{"formula": "Ni3Hg2Ga", "sg": "P4/mmm", "xc": "MACE-MPA-0 (machine-learned potential)", "softest optical mode frequency at q = 0 (negative if unstable) [cm^-1]": 57.33}
{"formula": "BiSbSe₂Te", "sg": "R3m, No. 160", "xc": "GLLB-SC", "average electron effective mass [m_e]": 0.15}
{"formula": "Ba2BiTaO6", "sg": "P4/mmm", "xc": "AM05", "calculated energy band gap [eV]": 0.00, "experimental value": "Ba2BiTaO6 (R-3): band gap 3.2 eV (film, 40 nm, optical absorption)"}
{"formula": "InN₆Sc₅", "sg": "Cmmm, No. 65", "case": "(100) biaxial strain, ε = +1%", "xc": "AM05", "remark": "doubtful: the gap is so narrow that the bands may be inverted", "average electron effective mass [m_e]": 0.26}